Simulation summary

K2Ca(CO3)2 (R-3m) | DFT (LDA) | polycrystalline shear modulus G: 24.9 GPa | polycrystalline Young's modulus E: 65.9 GPa | Poisson's ratio (polycrystalline average): 0.326 | elastic stiffness c11: 146 GPa | elastic stiffness c12: 51.6 GPa | elastic stiffness c13: 41.4 GPa
rock-salt BaSe (Fm-3m) | r2SCANh | polycrystalline shear modulus G: 23.2 GPa | polycrystalline Young's modulus E: 58.1 GPa | Poisson's ratio (polycrystalline average): 0.252 | elastic stiffness c11: 88.9 GPa | elastic stiffness c12: 14.2 GPa | elastic stiffness c13: 14.2 GPa
corundum (alumina) | optB86b-vdW | polycrystalline shear modulus G: 153 GPa | polycrystalline Young's modulus E: 380 GPa | Poisson's ratio (polycrystalline average): 0.237 | elastic stiffness c11: 466 GPa | elastic stiffness c12: 153 GPa | elastic stiffness c13: 115 GPa; vs experiment: shear modulus = 163.2 GPa (corundum, 298 K, isotropic average), Young's modulus = 400 GPa (corundum, ceramic, sintered), Poisson's ratio = 0.22 (α), C11 = 497 GPa (corundum, 298 K), C12 = 160 GPa (sapphire (corundum), 298 K), C13 = 117.2 GPa (sapphire, single crystal)
CuAl2-type Zr2Ni | revPBE | polycrystalline shear modulus G: 18.2 GPa | polycrystalline Young's modulus E: 51.8 GPa | Poisson's ratio (polycrystalline average): 0.425 | elastic stiffness c11: 152 GPa | elastic stiffness c12: 120 GPa | elastic stiffness c13: 84.2 GPa; vs experiment: C11 = 159 GPa (CuAl2 (C16) type), C12 = 128.2 GPa (single crystal, 293 K), C13 = 85.7 GPa (single crystal, 293 K); Zr2Ni (I4/mcm): Young's modulus = 76.82 GPa (polycrystal, film, nanoindentation)
hcp Dy (P63/mmc) | r2SCAN+D3 | polycrystalline shear modulus G: 30.0 GPa | polycrystalline Young's modulus E: 72.9 GPa | Poisson's ratio (polycrystalline average): 0.215 | elastic stiffness c11: 86.1 GPa | elastic stiffness c12: 29.0 GPa | elastic stiffness c13: 16.4 GPa; vs experiment: shear modulus = 25.4 GPa (low reliability), Young's modulus = 61.4 GPa (hcp, 298 K), Poisson's ratio = 0.243 (hcp), C11 = 74.66 GPa (α, hcp, single crystal, 298 K, adiabatic), C12 = 25.5 GPa (single crystal), C13 = 22.1 GPa (α, hcp, 300 K)
Be3Al2Si6O18 (P6/mcc) | hybrid DFT (HSE06) | polycrystalline shear modulus G: 78.8 GPa | polycrystalline Young's modulus E: 207 GPa | Poisson's ratio (polycrystalline average): 0.315 | elastic stiffness c11: 313 GPa | elastic stiffness c12: 133 GPa | elastic stiffness c13: 124 GPa; vs experiment: shear modulus = 78.8 GPa (beryl, single crystal, 298 K), Poisson's ratio = 0.309 (beryl, single crystal, 298 K, sample of density 2.698 g/cm3, Hill average from single-crystal elastic constants, ultrasonic pulse), C11 = 290 GPa (beryl), C12 = 128.9 GPa (hexagonal, single crystal, 298 K), C13 = 118.5 GPa (hexagonal, single crystal, 298 K)
rock-salt ytterbium telluride | vdW-DF2 | polycrystalline shear modulus G: 24.5 GPa | polycrystalline Young's modulus E: 59.6 GPa | Poisson's ratio (polycrystalline average): 0.214 | elastic stiffness c11: 83.0 GPa | elastic stiffness c12: 10.7 GPa | elastic stiffness c13: 10.7 GPa
cobalt monophosphide (Pnma) | optB86b-vdW | polycrystalline shear modulus G: 113 GPa | polycrystalline Young's modulus E: 285 GPa | Poisson's ratio (polycrystalline average): 0.264 | elastic stiffness c11: 358 GPa | elastic stiffness c12: 141 GPa | elastic stiffness c13: 123 GPa